HgV2O6 (mercury(II) metavanadate) in Cmce was studied in DD-RSH-CAM with spin-orbit coupling, where its calculated band gap equals 4.9 eV.

Within HSE06, Ni2In-type cesium platinide is found to have a calculated band gap of 1.1 eV.

AsP in Pnma was studied in HSE06, where its calculated band gap equals 0.6 eV. Experimentally, P0.5As0.5 (alloy, Cmce) has a band gap of 0.26 eV (absorption edge from polarised infrared reflection).

Within HSE06, Li2AgPO4 in Pmn2_1 is found to have a calculated band gap of 4.0 eV.

Within HSE06+D3, Li5Mg2Bi2Sb in R3m (remark: without spin-orbit coupling) is found to have a calculated band gap of 0.4 eV.

CsHgSb in C2/m was studied in HSE06, where its calculated band gap equals 0.8 eV.

Os3P3Te2Se in P2_1/c was studied in HSE06, where its calculated band gap equals 2.0 eV.

Within HSE06, Zn5BeSe4Br4 in P222 is found to have a calculated band gap of 2.9 eV.

Within HSE06, silver iodide-IV is found to have a calculated band gap of 2.4 eV. Measurements on AgI (phase not stated) find a band gap of 2.8 eV (direct).

BiB3O6 (bismuth triborate) in P2_1 (no spin) was studied in r2SCAN, where its calculated band gap equals 4.7 eV. When BiB3O6 (C2) is measured, the band gap is 4.55 eV (single crystal).

spinel MnRh2O4 was studied in HSE06, where its calculated band gap equals 2.7 eV.

Within HSE06, Ca2BeSiF2 in P6_3/mmc is found to have a calculated band gap of 1.0 eV.